Computed values

* MnAl3As4 [#215]: r²SCAN bulk modulus 69 GPa
* Pt6ZnAl [P4/mmm]: r²SCAN bulk modulus 242 GPa
* LaCr4C4 [#87]: r²SCAN bulk modulus 176 GPa
* Ni4TiGe3O12 [#148]: r²SCAN bulk modulus 213 GPa
* Sc2SbSe [#194]: r²SCAN bulk modulus 76 GPa
* Hf10C9 [#2]: r²SCAN bulk modulus 224 GPa
* Li2SnSe3 [#36]: r²SCAN+rVV10 bulk modulus 27 GPa
* KZr2O2N [R3m]: r²SCAN bulk modulus 145 GPa
* Pb12Ti11TcO35Cl [P4mm]: r²SCAN bulk modulus 74 GPa
* Na2CuAs [#63]: r²SCAN+rVV10 bulk modulus 36 GPa
* Ho2Mn2O7 [#44]: r²SCAN+U bulk modulus 193 GPa
* Li2In [#191]: r²SCAN bulk modulus 31 GPa
* Ni13Pd4PtIn6N4 [#25]: r²SCAN bulk modulus 184 GPa
* In31Bi29O [#8]: r²SCAN+rVV10 bulk modulus 34 GPa
* KTlHg2S4 [#23]: r²SCAN+rVV10 bulk modulus 25 GPa
* Y9ON6F5 [Cm]: r²SCAN bulk modulus 140 GPa
* Ta2O5 [I4/mmm]: r²SCAN bulk modulus 189 GPa
* Ag2CdGeS4 [I-4]: r²SCAN+rVV10 bulk modulus 61 GPa
* ScNbN2 [#194]: r²SCAN bulk modulus 279 GPa
* AgAsS2 [#2]: r²SCAN+rVV10 bulk modulus 33 GPa
* perovskite SrGeO3: r²SCAN+rVV10 bulk modulus 199 GPa [expt.: bulk modulus 194 GPa (powder X-ray diffraction in a diamond anvil cell)]
* Ag2HfS3 [#157]: r²SCAN+rVV10 bulk modulus 79 GPa
* YV3O9 [#15]: r²SCAN bulk modulus 28 GPa
* Ag2TiAl [#10]: r²SCAN bulk modulus 111 GPa
* SnBi [#160]: r²SCAN+rVV10 bulk modulus 31 GPa
* LiZr2TaC2O2 [R-3m]: r²SCAN bulk modulus 167 GPa
* FeVSi2O6 [#61]: r²SCAN+U bulk modulus 101 GPa
* Fe13Cu2Si4 [R-3m]: r²SCAN bulk modulus 177 GPa
* HfMo2O8 [#148]: r²SCAN bulk modulus 13 GPa
* GaZr4P2Te4 [#10]: r²SCAN bulk modulus 32 GPa
* Ni2InRhO6 [#146]: r²SCAN bulk modulus 195 GPa
* Ba4GeP4 [#218]: r²SCAN+rVV10 bulk modulus 45 GPa